| crystal | space group | case | experiment | theory | remark | result |
|---|---|---|---|---|---|---|
| hexagonal TiIrAs | P-62m | - | - | LDA (VWN) | - | electronic density of states near the Fermi level (within about 0.2 eV) 0.836 states/eV per atom |
| tetragonal Al<sub>3</sub>P<sub>2</sub>As | I-4m2 | under biaxial strain of +1% in the (110) plane | - | GW (G₀W₀@PBE) | - | calculated E<sub>g</sub>^dir 2.567 eV |
| monoclinic In<sub>2</sub>Ga | C2/m | - | - | PBEsol | - | E<sub>f</sub> 0.0 eV/atom |
| tetragonal LaCoSi<sub>3</sub> | I4mm | - | - | PBEsol | - | out-of-plane (c-axis) ρλ product 20.57 10⁻¹⁶ Ω m² |
| In3GaN3Sb | Pmm2 | - | - | PBEsol | - | Debye temperature from elastic constants 293.9 K |
| orthorhombic AlInSbBi | Pmm2 | -2.4% equibiaxial strain in (010), other strain components zero | - | PBE0 | doubtful: the run may have ended in a false, metastable or unconverged electronic or spin state | calculated band-gap energy 0.2 eV |
| orthorhombic MgZnO<sub>2</sub> | Pmmn | under biaxial strain of +1.5% in the (100) plane | - | LDA | - | E<sub>strain</sub> 5.031 meV/atom; average in-plane stress (σ<sub>xx</sub> + σ<sub>yy</sub>)/2 (tensile > 0) 5.714 GPa |
| rhombohedral InGa<sub>3</sub>BAs<sub>5</sub> | R3m | - | - | LDA | - | electronic density of states near the Fermi level (within about 0.2 eV) 0.028 states/eV per atom |
| Hg₅SSeTe₃ | #160 | -1% strain applied along the [0001] axis | - | SOGGA | - | E<sub>strain</sub> 0.562 meV/atom; longitudinal stress in uniaxial tension (+) or compression (−) -0.562 GPa |
| rhombohedral Zn<sub>3</sub>HgS<sub>2</sub>Se<sub>2</sub> | R3m | - | - | HSE06 | - | calculated E<sub>g</sub>^dir 1.712 eV |
| tetragonal YAu<sub>2</sub> | I4/mmm | using the HfAu<sub>2</sub> cell parameters | - | LDA | - | electronic density of states near the Fermi level (within about 0.2 eV) 0.324 states/eV per atom; Fermi-surface average of v<sub>F</sub> 7.052 10⁵ m/s; Voigt–Reuss–Hill shear modulus 64.66 GPa; Hill-averaged Young's modulus 176.7 GPa; single-crystal elastic constant C11 249.3 GPa; single-crystal elastic constant C12 215.6 GPa |
| trigonal Zn<sub>2</sub>SeTe | P3m1 | - | ZnSe0.5Te0.5 (alloy, F-43m): band gap = 2.3 eV | LAK | - | calculated E<sub>g</sub>^dir 1.263 eV |
| rhombohedral HgCd<sub>3</sub>SeTe<sub>3</sub> | R3m | - | - | SevenNet-0 (machine-learned potential) | - | Voigt–Reuss–Hill shear modulus 9.71 GPa; Hill-averaged Young's modulus 26.69 GPa; single-crystal elastic constant C11 50.94 GPa; single-crystal elastic constant C12 28.83 GPa; single-crystal elastic constant C13 26.36 GPa; single-crystal elastic constant C33 53.88 GPa |
| tetragonal barium antimonate (BaSb<sub>2</sub>O<sub>6</sub>) | P4/mmm | under biaxial strain of +2% in the (001) plane | unstrained BaSb2O6 (P-31m): volume = 15.59 Å³/atom (294 K, diffraction) | HSE06 | - | volume 14 A^3/atom |
| Ta3CrRu4 | Im-3m | - | - | r2SCAN | - | electronic density of states near the Fermi level (within about 0.2 eV) 0.590 states/eV per atom; spin polarization P close to the Fermi level 61.54 %; highest spin magnetic moment among all atomic sites 3.370 μ_B |
| orthorhombic TaWGe<sub>2</sub>Si<sub>2</sub> | Cmmm | - | - | HISS | - | electronic density of states near the Fermi level (within about 0.2 eV) 0.184 states/eV per atom |
| hexagonal MnCo<sub>5</sub> | P-62m | - | - | PBEsol | doubtful | electronic density of states near the Fermi level (within about 0.2 eV) 1.207 states/eV per atom; spin polarization P close to the Fermi level -12.42 %; Voigt–Reuss–Hill shear modulus 137.1 GPa; Hill-averaged Young's modulus 340.4 GPa; single-crystal elastic constant C11 412.7 GPa; single-crystal elastic constant C12 137.3 GPa |
| SnO | Pca21 | at 4 GPa | SnO (P4/nmm) at ambient pressure: smallest direct gap = 2.27 eV | HISS | doubtful: the cell's symmetry or starting geometry may have kept it from a lower structure | calculated E<sub>g</sub>^dir 2.542 eV |
| monoclinic Sc<sub>2</sub>AlN<sub>3</sub> | P2<sub>1</sub>/m | - | - | r2SCAN | - | B<sub>0</sub> 224 GPa |
| CdFe2SiP | I4mm | - | - | vdW-DF2 | - | volume 15 A^3/atom |
| orthorhombic CdVO<sub>3</sub> | Cmcm | - | - | r2SCAN | - | E<sub>f</sub> -2.1 eV/atom |
| ω-Fe | P6/mmm | - | Fe (Im-3m): volume = 11.70 Å³/atom (8 K, diffraction) | HSE03 | - | volume 13 A^3/atom |
| Ba4PI4Br | C2/m | -0.8% biaxial strain in the (100) plane | - | r2SCAN | - | static relative permittivity 8 |
| Ba2GaTaO6 | Fm-3m | - | - | HSE06 | - | lowest optical phonon frequency at Γ (imaginary shown as negative) 128.8 cm-1 |
| orthorhombic La<sub>2</sub>PtAl | Amm2 | - | - | r2SCAN | - | volume 27 A^3/atom |
| tetragonal CaPdCuP<sub>2</sub> | I-4m2 | - | - | r2SCAN+SOC | - | electronic density of states near the Fermi level (within about 0.2 eV) 0.207 states/eV per atom |
| β-tin | I4<sub>1</sub>/amd | under biaxial strain of -0.8% in the (100) plane | - | r2SCAN | - | lowest optical phonon frequency at Γ (imaginary shown as negative) 47.31 cm-1 |
| cubic ZrRu<sub>2</sub>Sn | Fm-3m | under biaxial strain of +0.5% in the (001) plane | - | PBEsol | without LO-TO splitting | maximum zone-center phonon frequency (no LO-TO splitting) 213 cm-1 |
| tetragonal AuInGa<sub>2</sub> | P4/mmm | using the AuInSn<sub>2</sub> cell parameters | - | HSE06 | - | lowest optical phonon frequency at Γ (imaginary shown as negative) -27.66 cm-1 |
| cubic Sn<sub>3</sub>InO | Pm-3m | under biaxial strain of +2% in the (001) plane | - | HSE06 | - | electronic density of states near the Fermi level (within about 0.2 eV) 0.372 states/eV per atom; E<sub>strain</sub> 5.868 meV/atom; average in-plane stress (σ<sub>xx</sub> + σ<sub>yy</sub>)/2 (tensile > 0) 2.045 GPa |
| YTiBr2Cl4 | P1 | - | - | HSE06+D3(BJ) | - | total magnetic moment per atom 0.1 μ_B/atom |
| orthorhombic CN | Pnnm | - | - | B3LYP | - | calculated band-gap energy 5.8 eV |